PBEsol+D3 run on PbCs2O3 (Cmc2_1, no. 36) finished: volume = 21.5 Å³/atom
GFN1-xTB (tight binding) run on GaIn2N3 (Pm, no. 6) finished: volume = 15.6 Å³/atom
LDA run on PbSiGe2 (P-4m2) finished: volume = 25.2 Å³/atom
MACE-MPA-0 (machine-learned potential) run on TiSnO4 (F-43m) finished: volume = 27.4 Å³/atom
rVV10 run on Al4Ga2N3Sb3 (P3m1, no. 156) finished: volume = 18.5 Å³/atom
PET-OMAD-S (machine-learned potential) run on Ti3PtSi4 (Pm) finished: volume = 14.4 Å³/atom
revTPSS run on NiFe3P4 (Pm, no. 6), +1.5% uniaxial strain along [100] finished: volume = 11.2 Å³/atom
PBEsol run on Zr2InGaN4 (Cmmm, no. 65) finished: volume = 11.8 Å³/atom
PBEsol run on NaHF2 (R-3m) finished: volume = 11.9 Å³/atom; vs observed: volume 11.98 Å³/atom (diffraction)
PET-OMat-S (machine-learned potential) run on Zr2TiN3 (C2/m) finished: volume = 11.3 Å³/atom
PET-OMAD-S (machine-learned potential) run on dyscrasite (Ag3Sb) (Pmm2, no. 25), +1% biaxial strain in the (001) plane finished: volume = 19.0 Å³/atom; vs observed: unstrained Ag3Sb (Pmm2): volume 18.69 Å³/atom (diffraction)
r²SCAN+D3(BJ)-ATM run on SnGeSi2O8 (Pm, no. 6) finished: volume = 9.1 Å³/atom
MACE-MPA-0 (machine-learned potential) run on SnTiAs2Te2 (Imm2, no. 44) finished: volume = 25.1 Å³/atom
PBE run on Sn3Si5 (P-43m) finished: volume = 25.8 Å³/atom
PET-OMat-S (machine-learned potential) run on PdIr5Ge2Si (Amm2, no. 38), at 3 GPa finished: volume = 14.7 Å³/atom
PBE run on HfGeSi4N8 (I-4, no. 82), -3% biaxial strain in the (001) plane finished: volume = 10.7 Å³/atom